formula; symmetry; case; measured; method; result
Mg₂LaHgP₃; P6₃/mmc, No. 194; +1.2% uniaxial strain parallel to [112̄0]; -; DFT-PBEsol; "unit-cell parameter a 4.242 Å; lattice parameter c 21.04 Å; calculated density 4.832 g/cm^3; mean NN distance 2.609 Å; shortest La–neighbor distance in the first coordination shell 2.966 Å; longest La bond length in the first coordination shell 2.986 Å"
BaCoF₆; R3̄m, No. 166; -; -; DFT-r2SCAN; "unit-cell parameter a 7.384 Å; lattice parameter c 7.115 Å; calculated density 4.601 g/cm^3; mean NN distance 1.966 Å"
Al₃B₃As₄Sb₂; P3m1, No. 156; ε_biax = -1.5% in the (0001) plane; -; DFT-r2SCAN; "unit-cell parameter a 3.753 Å; lattice parameter c 19.19 Å; calculated density 4.656 g/cm^3; mean NN distance 2.276 Å; shortest Sb–neighbor distance in the first coordination shell 2.274 Å; longest Sb bond length in the first coordination shell 2.513 Å"
ordered PbS₀.₄Se₀.₆; I4/mmm, No. 139; ε_biax = -1.5% in the (001) plane; -; DFT-HSE06; "unit-cell parameter a 4.247 Å; lattice parameter c 30.54 Å; calculated density 8.062 g/cm^3; mean NN distance 2.985 Å; shortest Pb–neighbor distance in the first coordination shell 2.959 Å; longest Pb bond length in the first coordination shell 3.123 Å"
Cs₂MgH₄; I4/mmm, No. 139; -; a = 4.326, c = 14.76 Å (X-ray and neutron powder diffraction at ambient conditions); DFT-HSE06; "unit-cell parameter a 4.301 Å; lattice parameter c 14.98 Å; calculated density 3.526 g/cm^3; mean NN distance 2.316 Å; shortest Mg–neighbor distance in the first coordination shell 1.942 Å; longest Mg bond length in the first coordination shell 2.151 Å"
Ga₄NAs₂Sb; I4̄2m, No. 121; under 0.5 GPa; -; DFT-HSE06; "unit-cell parameter a 5.516 Å; lattice parameter c 10.70 Å; calculated density 5.761 g/cm^3; mean NN distance 2.191 Å; shortest As–neighbor distance in the first coordination shell 2.453 Å; longest As bond length in the first coordination shell 2.453 Å"
Al₄N₃P; P4̄3m, No. 215; under 8 GPa; -; DFT-r2SCAN; "unit-cell parameter a 4.581 Å; calculated density 3.125 g/cm^3; mean NN distance 1.960 Å; shortest Al–neighbor distance in the first coordination shell 1.931 Å; longest Al bond length in the first coordination shell 2.165 Å; volume change -4.387 %"
magnesium metasilicate ilmenite; -; -1.5% uniaxial strain parallel to [11̄00]; "unstrained MgSiO3 (R-3): a = 4.729, c = 13.561 Å (single crystal, single-crystal X-ray diffraction); unstrained MgSiO3 (ilmenite, R-3): density = 3.81 g/cm³"; DFT-r2SCAN; "unit-cell parameter a 4.684 Å; lattice parameter c 13.59 Å; calculated density 3.835 g/cm^3; mean NN distance 1.803 Å; shortest Mg–neighbor distance in the first coordination shell 1.981 Å; longest Mg bond length in the first coordination shell 2.179 Å"
magnesium pyrovanadate; P1̄, No. 2; +1.6% uniaxial strain parallel to [100]; "Mg2V2O7 (P-1): a = 4.928, b = 5.416, c = 10.67 Å (powder X-ray diffraction, on the paper's own axes); unstrained Mg2V2O7 (triclinic, P-1): density = 3.26 g/cm³ (calculated from X-ray cell)"; DFT-r2SCAN; "unit-cell parameter a 5.010 Å; cell length b 5.383 Å; lattice parameter c 10.53 Å; calculated density 3.272 g/cm^3; mean NN distance 1.759 Å; shortest Mg–neighbor distance in the first coordination shell 1.988 Å"
RbBrF; I4/mmm, No. 139; -; -; DFT-r2SCAN; "unit-cell parameter a 4.040 Å; lattice parameter c 19.65 Å; calculated density 3.819 g/cm^3; mean NN distance 2.540 Å; average distance between Rb and its 5 nearest neighbours 2.847 Å"
CTe2; Pa-3; at 3 GPa; -; r2SCAN+D3(BJ); "unit-cell parameter a 7.042 Å; calculated density 5.083 g/cm^3; mean NN distance 1.901 Å; shortest Te–neighbor distance in the first coordination shell 1.901 Å; longest Te bond length in the first coordination shell 1.901 Å; volume change -19.26 %"
Cs₂PbCl₂At₂; I4/mmm, No. 139; under 6 GPa; -; DFT-r2SCAN; "unit-cell parameter a 5.363 Å; lattice parameter c 17.73 Å; calculated density 6.276 g/cm^3; mean NN distance 3.041 Å; shortest Cs–neighbor distance in the first coordination shell 3.451 Å; longest Cs bond length in the first coordination shell 3.921 Å"